First-principles data

2H-molybdenum diselenide (space group P6_3/mmc, No. 194); HSE06+D3; V/N: 18.8 Å³/atom
NaCl-type yttrium antimonide; revPBE; V/N: 30.5 Å³/atom; vs lab value: volume 29.28 Å³/atom (diffraction)
spinel zinc cobaltite; PBEsol; V/N: 9.3 Å³/atom
NiLa (space group Cmcm, No. 63); optB86b-vdW; V/N: 22.2 Å³/atom